Simulation summary

Formula, Space group, Case, Functional, Remark, Result, measured
HfZr2SiO8, Pmm2, -, AM05, -, electron band mass 0.41 m0, -
Sr3Nb2S7, C2/m, pressure: 1.5 GPa, DFT-PBEsol, -, longest center-to-vertex distance in the S coordination polyhedron 2.452 Å; volumetric strain -1.827 %, -
Co7Si4, P-6m2, ISPIN = 1, WC, -, theoretical E_gap 0.00 eV, -
SiGe, P63/mmc, -1.2% uniaxial deformation along [11-20], DFT-PBEsol, -, cell volume per atom 21.3 A^3/atom, -
MoSeTe, Imm2, "Imm2 configuration, 55% heteroatomic pairs", rev-vdW-DF2, -, theoretical E_gap 0.76 eV, -
Pb4CGe3, Amm2, -, PBE+D3(BJ), -, DOS near EF (about ±0.2 eV) 0.270 states/eV per atom, -
ZrSn3S8, R-3m, biaxially strained by +1.5% in the (0001) plane, DFT-PBE, doubtful, directional harmonic mean hole mass ⟨1/mh*⟩⁻¹ 1.060 m0, -
GeSi5, Imm2, pressure: 6 GPa, GFN1-xTB (tight binding), -, theoretical min. direct gap 0.687 eV, -
Fe2Pt3Ni3, P4mm, -, PET-OMat-S (machine-learned potential), -, bulk modulus B0 138 GPa, -
fcc Co, -, -, DFT (LDA), -, DOS near EF (about ±0.2 eV) 1.300 states/eV per atom; mean Fermi speed 3.383 10⁵ m/s; spin polarisation near the Fermi level -49.57 %; shear modulus (VRH average) 128.3 GPa; VRH Young's modulus 333.2 GPa; elastic tensor component C11 375.3 GPa, "Young's modulus 199.7 GPa (β (fcc), 298 K), C11 225 GPa (298 K); Co (P63/mmc): shear modulus 76.5 GPa"
MoSSe, P63mc, "+1.6% uniaxial strain along [1-100], other dimensions held", GFN1-xTB (tight binding), doubtful: it relaxed to a cell whose proportions differ from the given one's by over 8%, theoretical min. direct gap 1.190 eV, -
hexagonal close-packed Al, -, biaxially strained by -0.5% in the (0001) plane, PET-OMat-S (machine-learned potential), -, lowest zone-center optical phonon frequency (negative if imaginary) 119.2 cm⁻¹, -